Ca2CuO3 (Immm) was studied in r2SCAN0, where its Debye temperature (ΘD) equals 600 K. Measurements on it find a Debye temperature of 513 K (polycrystal, calorimetric, heat capacity fit).
Within r2SCAN0, A15 Zr3Au (Pm-3n) is found to have a volume per atom of 21 Å³ per atom. In the lab, it shows a volume of 20.64 Å³/atom (diffraction).
Ba3 Cl1 In1 S4 (#140) was studied in PBE+D3, where its formation energy from the elements equals -1.9 eV per atom.
Within PBE0, Cr1 O6 Sc3 (#148) (remark: in its own antiferromagnetic order) is found to have a magnetic moment per atom of 0.0 μ_B/atom.
Within QSGW with the vertex, wurtzite ZnS (P63mc) (on the r2SCAN structure) is found to have a calculated Eg^dir of 3.96 eV. When it is measured, the band gap is 3.91 eV (2H, 2 K, gap at Gamma).
Within r2SCAN+rVV10, B8 Ce15 N25 (#167) is found to have a volume per atom of 13 Å³ per atom. In the lab, B8 Ce15 N25 (R-3c) shows a volume of 13.38 Å³/atom (diffraction).
Ba2 Ga1 Te5 Y1 (#36) (geometry from r2SCAN plus rVV10 nonlocal correlation) was studied in G₀W₀@r2SCAN, where its calculated bandgap equals 1.6 eV. Experimentally, it has a band gap of 1.08 eV (powder, diffuse reflectance).
Br1 S1 Sb1 (#62) was studied in HSEsol, where its cell parameter a equals 8.212 Å, its lattice constant b equals 3.911 Å and its c lattice constant equals 9.935 Å. When it is measured, a = 8.26, b = 3.97, c = 9.79 Å (diffraction, on the paper's own axes).